* tetragonal Cr1 Cu6 Hf1 (No. 123), superlattice with 1/1 periodicity: PBEsol+SOC calculated E_g 0.00 eV
* rhombohedral Cd1 Ge1 P2 (No. 160): AM05 calculated E_g 0.00 eV; vs experiment: Cd1 Ge1 P2 (I-42d): band gap = 1.8 eV
* monoclinic Ag1 C4 Cu1 N6 (No. 12), superlattice with 1/1 periodicity: HSE06+D3 calculated E_g 4.06 eV
* xenotime-type GdAsO4: optB88-vdW+U+SOC calculated E_g 3.97 eV
* monoclinic Bi1 K2 S2 Sb1 Te2 (No. 6), superlattice with 3/3 periodicity: RS-DDH calculated E_g 1.36 eV
* tetragonal C4 Cu2 K1 Rb1 (No. 123), superlattice with 1/1 periodicity: PBEsol calculated E_g 1.79 eV
* Ca2 In2 S5, 2D form, 2L, θ = 0°, S aligned over a deeper S atom: HSE06+D3 calculated E_g 1.79 eV
* monoclinic Hf1 Te4 Ti1 (No. 10): rev-vdW-DF2 calculated E_g 0.00 eV
* tetragonal Cu2 Mo1 Ta1 Ti2 (No. 99), superlattice with 1/1 periodicity: r2SCAN calculated E_g 0.00 eV
* TiGeO4 (I41/a): PBEsol0 calculated E_g 4.99 eV
* MgZnSbN3 (Cm), 1 + 1 superlattice: PBEsol calculated E_g 0.73 eV
* rhombohedral Ge1 Ni2 Sr1 (No. 166): TPSS calculated E_g 0.00 eV
* ScNi4Au (F-43m): HSE06 calculated E_g 0.00 eV
* orthorhombic Co1 Pt2 W1 (No. 40): HSE06 calculated E_g 0.00 eV
* trigonal Hg3 Se2 Te2 Zn1 (No. 156): SCAN calculated E_g 0.00 eV
* tetragonal Al1 Y2 Zn1 (No. 123): HSE06 calculated E_g 0.00 eV
* rock-salt CdS (Fm-3m): N12-SX calculated E_g 1.10 eV; vs experiment: CdS (hexagonal, P63mc): band gap = 2.42 eV
* γ′-Pt3Al: r²SCAN+rVV10 calculated E_g 0.00 eV
* tetragonal Gd1 Ir2 Ti2 (No. 139): HSE06 calculated E_g 0.00 eV
* monoclinic Ag2 Cd1 Ga1 In1 Zn1 (No. 6), superlattice with 1/1 periodicity: r2SCAN calculated E_g 0.00 eV
* orthorhombic Al1 Au2 Ga4 In1 La2 (No. 25), superlattice with 1/1 periodicity: HSE06 calculated E_g 0.00 eV
* 2H-CuAlO2 (P63/mmc): HSE06 calculated E_g 3.48 eV
* Rb2CuAuC4 (P4/mmm), 2 + 2 superlattice: N12-SX calculated E_g 2.83 eV
* CoNiAu2Cu2In2 (Pmmm), 2 + 2 superlattice: HSE06 (remark: not the ground state) calculated E_g 0.00 eV
* rhombohedral N2 Nb1 Sc1 (No. 160): HSE06 calculated E_g 0.55 eV
* rhombohedral Nb1 Se2 (No. 166): HSE06+D3(BJ) calculated E_g 0.00 eV; vs experiment: Nb1 Se2 (2H, P63/mmc): band gap = 0 eV (a metal, no gap)
* Sn3Se (Pmm2): PBEsol+D3(BJ)+SOC calculated E_g 0.00 eV
* Nb2Ir2SiGe (P-6m2): HSE06 calculated E_g 0.00 eV
* hexagonal Au1 Cu1 Sn2 U2 (No. 187), superlattice with 1/1 periodicity: HSE06 calculated E_g 0.00 eV
* orthorhombic Ge1 Sn1 Y2 (No. 38), superlattice with 1/1 periodicity: HSE06 calculated E_g 0.00 eV
* CoB (Pnma): MN15-L calculated E_g 0.00 eV; vs experiment: band gap = 0 eV (a metal, no gap)
* monoclinic Hg2 In1 Li1 S2 Se2 (No. 5), superlattice with 1/1 periodicity: AM05 calculated E_g 0.75 eV